First-principles data

orthorhombic Ba3Ti2NbO9 (#65) | MACE-MPA-0 (machine-learned potential) | volume 13.6 Å³ per atom
tetragonal rutile SnO2 | PBE | volume 12.5 Å³ per atom; vs experimental value: volume = 11.91 Å³/atom (diffraction)
rhombohedral ordered GaAs0.8Sb0.2 (#160), (10-10) in-plane biaxial strain of -2% | MACE-MPA-0 (machine-learned potential) | volume 24.2 Å³ per atom
trigonal Ag2CuSn (#156), pressure: 7.5 GPa | SevenNet-0 (machine-learned potential) | volume 17.4 Å³ per atom
rhombohedral Cd3MgS3Se (#160) | PBEsol | volume 25.0 Å³ per atom
monoclinic NaAg4Br5 (#12), (001) in-plane biaxial strain of +2.4% | WC (remark: doubtful: it relaxed to a cell whose proportions differ from the given one's by over 8%) | volume 23.4 Å³ per atom
hexagonal WSi2 (#181) | PBE | volume 13.7 Å³ per atom; vs experimental value: WSi2 (I4/mmm): volume = 13.48 Å³/atom (diffraction)
K2NiF4-type K2CoF4 | PET-OMat-S (machine-learned potential) | volume 16.1 Å³ per atom
Ni5Au8Cu2 (Immm) | PBE | volume 14.8 Å³ per atom
monoclinic TaPt2Te6 (#12) | LDA | volume 25.5 Å³ per atom
L12 Pt3Fe (#221) | r2SCAN (remark: not the ground state) | volume 14.7 Å³ per atom; vs experimental value: volume = 14.42 Å³/atom (diffraction)
monoclinic TiMoTe4 (#12), uniaxially strained by -1% along [010] | rev-vdW-DF2 | volume 25.8 Å³ per atom
rhombohedral ordered Ge1.5Si1.5N4 (#146), (0001) in-plane biaxial strain of -1.5% | PBEsol | volume 10.2 Å³ per atom
orthorhombic RuNb2WC4 (#25) | MACE-MPA-0 (machine-learned potential) | volume 10.7 Å³ per atom
B2 ZrRu (Pm-3m), at 8 GPa | PBE | volume 16.8 Å³ per atom; vs experimental value: ZrRu (Pm-3m) at ambient pressure: volume = 17.21 Å³/atom (diffraction)
orthorhombic Mn2CoNi (#47), (100) in-plane biaxial strain of +0.75% | MEAM (force field) | volume 11.6 Å³ per atom
In2SbAsSeTe5 (Pm), -1% biaxial strain in the (001) plane | PBE+D3(BJ) | volume 28.5 Å³ per atom
tetragonal CaZrB4C4 (#83) | PBEsol | volume 9.4 Å³ per atom
cubic double perovskite Ba2YNbO6, (111) in-plane biaxial strain of +1% | LAK | volume 15.9 Å³ per atom; vs experimental value: unstrained Ba2YNbO6 (Fm-3m): volume = 14.99 Å³/atom (diffraction)
monoclinic VCl2 (#12), (001) in-plane biaxial strain of -3% | PBE+D3(BJ) | volume 19.5 Å³ per atom
Ti4CN (I-4m2), +2% uniaxial strain along [100] | PBEsol | volume 12.9 Å³ per atom
orthorhombic BaCdSn2 (#38) | SevenNet-0 (machine-learned potential) (remark: doubtful: it relaxed to a cell whose proportions differ from the given one's by over 8%) | volume 35.5 Å³ per atom
trigonal ZnSiN2 (#156), (0001) in-plane biaxial strain of -1.2% | AM05 | volume 10.3 Å³ per atom
orthorhombic CoMnAs2 (#31), pressure: 12 GPa | MACE-MPA-0 (machine-learned potential) | volume 13.0 Å³ per atom
orthorhombic ordered Hf0.25Ti0.75O2 (#21) | PBEsol | volume 12.0 Å³ per atom
cubic Ag3CuI4 (#215), (110) in-plane biaxial strain of +2.4% | GFN1-xTB (tight binding) | volume 34.9 Å³ per atom
rhombohedral ordered Ga0.2Al0.8As (#160), (11-20) in-plane biaxial strain of +1% | GFN1-xTB (tight binding) | volume 22.4 Å³ per atom
cubic Se (#221) | PBEsol | volume 21.6 Å³ per atom; vs experimental value: Se (P21/c): volume = 29.25 Å³/atom (150 K, diffraction)
Ga3AlP4 (P3m1), -2% uniaxial strain along [0001] | rSCAN | volume 20.3 Å³ per atom
Ge5Si (P-3m1), -1% biaxial strain in the (0001) plane | SCAN | volume 21.9 Å³ per atom
trigonal ordered CuS0.5Se0.5 (#156), uniaxially strained by +0.75% along [0001] | PBE | volume 18.8 Å³ per atom
trigonal GaTaCGe (#156) | MACE-MPA-0 (machine-learned potential) | volume 16.8 Å³ per atom